B2 OsZr / PBEsol / computed band gap 0.00 eV [expt.: band gap 0 eV (a metal, no gap)]
HgMnTe2 (space group Cm, monoclinic) / WC / largest spin moment on one atom 3.989 μB
PbB2GeO6 (space group R-3), +3% biaxial strain in the (0001) plane / PBEsol / computed band gap 3.28 eV
Co6GeSiSn (space group P-6, hexagonal) / PBE / formation energy -0.05 eV/atom
Al4As3P (space group Pmm2, orthorhombic) / PBE / volume 22.8 Å³/atom
In3N4Sc (space group P-43m, cubic) / PBE (remark: without LO-TO splitting) / highest zone-center phonon 592 cm-1
Ge4Se3Te (space group Pm), -3% biaxial strain in the (001) plane, other dimensions held / r2SCAN+rVV10 (remark: doubtful: two programs disagree under rev-vdW-DF2) / longest distance from Ge to its first shell of neighbours 2.783 Å
WSe2, sheet / PBEsol / computed smallest direct gap 1.719 eV
MgO4V2 (space group I41/amd, tetragonal), +1% biaxial strain in the (001) plane / CHGNet 0.3.0 (machine-learned potential) / volume 11.3 Å³/atom [expt.: unstrained MgO4V2 (Fd-3m): volume 10.66 Å³/atom (diffraction)]
anti-Ruddlesden-Popper Ca4Sb2O (space group I4/mmm), -2% biaxial strain in the (001) plane / PET-OMat-S (machine-learned potential) (remark: without LO-TO splitting) / highest zone-center phonon 369 cm-1
BrMg2P (space group P3m1, trigonal), -3.6% biaxial strain in the (0001) plane / r²SCAN / computed band gap 2.05 eV
CHfN2Zr2 (space group C2, monoclinic), C2 order with 50% unlike pairs / LDA (remark: doubtful: it includes the strain energy of another functional's geometry) / formation energy -1.99 eV/atom